Calculated properties

[SevenNet-l3i5 (machine-learned potential)] LaAgZn2 in No. 225: volume per atom = 21.2 Å3/atom
[hybrid DFT (HSE06)] Pb3CdS4 in No. 44: volume per atom = 26.1 Å3/atom
[DFT (r2SCAN)] BaPbTa15O32 in No. 146: volume per atom = 12.7 Å3/atom
[hybrid DFT (HSE06)] Sc4RuPd2Zn in C2/m: volume per atom = 17.7 Å3/atom
[DFT (PBEsol)] Rh3PtAl4 in No. 123: volume per atom = 13.5 Å3/atom
[DFT (r2SCAN)] BaAg2O2 in No. 141: volume per atom = 18.5 Å3/atom
[DFT (r2SCAN)] CoAu5InSn in No. 6 (remark: doubtful): volume per atom = 18.1 Å3/atom
[SevenNet-0 (machine-learned potential)] LuBiO4 in No. 14: volume per atom = 13.9 Å3/atom
[r2SCAN+rVV10] NbNi in No. 129: volume per atom = 14.3 Å3/atom
[PET-OMat-S (machine-learned potential)] Zr2Co2Sn in No. 127: volume per atom = 17.1 Å3/atom
[DFT (PBEsol)] WRh3 in No. 221: volume per atom = 13.9 Å3/atom; vs expt.: WRh3 (P63/mmc): volume = 14.00 Å³/atom (diffraction)
[MS-B86bl] Ga3SiCN3 in No. 6: volume per atom = 11.2 Å3/atom